Calculated properties

At the r2SCAN meta-GGA level, rhombohedral RuMn [R-3m] (same cell size and shape as NiMn) (remark: without LO-TO splitting) shows a highest-frequency Γ mode without LO–TO splitting of 264 cm-1.
At the HSE06 hybrid DFT level, wurtzite BeO [P63mc] (under +5.4% shear between [11-20] and [0001]) shows a calculated E_g^dir of 9.373 eV. Experiment gives unstrained BeO (P63mc) a band gap of 10.4 eV.
At the r2SCAN meta-GGA level, LiNbO3-type ZnSnO3 [R3c] (under uniaxial strain of +2.25% in the [0001] direction) shows a mean atomic volume of 11.4 Å^3/atom.
According to r2SCAN meta-GGA, rhombohedral CaCu2Sn [R-3m] (same cell size and shape as CaPd2Sn) has an electronic DOS in a window of about ±0.2 eV centered on the Fermi energy of 0.201 states/eV per atom, a direction-averaged ω_p of 4.203 eV, an unscreened plasma energy in the basal plane of 4.856 eV, a free-carrier plasma energy in the c direction of 2.413 eV, a product of resistivity and electron mean free path, averaged over directions of 24.69 10⁻¹⁶ Ω m² and a resistivity–mean free path product in the basal plane of 18.95 10⁻¹⁶ Ω m².
According to HSE06 hybrid DFT, delafossite AgAlO2 [R-3m] has an a-axis lattice constant of 2.889 Å, a c-axis length of 18.33 Å, a ρ_calc of 6.273 g/cm3 and a mean NN distance of 1.966 Å. In experiments on it, a = 2.89, c = 18.27 Å (3-layer polytype, powder).
At the PET-OMAD-S (machine-learned potential) level, tetragonal Ti2TaPb [P4/mmm] shows a mean atomic volume of 18.3 Å^3/atom.
According to PET-MAD-S 1.6 (machine-learned potential), monoclinic Cu2HgPbSSe3 [Cm] has an E_f of -0.28 eV per atom.
At the HSE06 hybrid DFT level, hexagonal Ti2As [P-62m] shows a mean atomic volume of 15.7 Å^3/atom.
At the DFT-LDA level, Hf4GeSi [I422] shows an E_f of -0.76 eV per atom.
According to r2SCAN meta-GGA, orthorhombic Zr2TiCu2In3 [Amm2] has an electronic DOS in a window of about ±0.2 eV centered on the Fermi energy of 0.534 states/eV per atom, a spin polarization near the Fermi level of -17.04 % and a maximum site-projected spin moment of 0.604 μ_B.
At the GGA-PBEsol level, NbVFe [Imma] (on the lattice of NbMnFe) shows an electronic DOS in a window of about ±0.2 eV centered on the Fermi energy of 1.272 states/eV per atom.
At the PET-OMat-S (machine-learned potential) level, tetragonal Zr4AlSn [I422] shows a compression modulus of 102 GPa.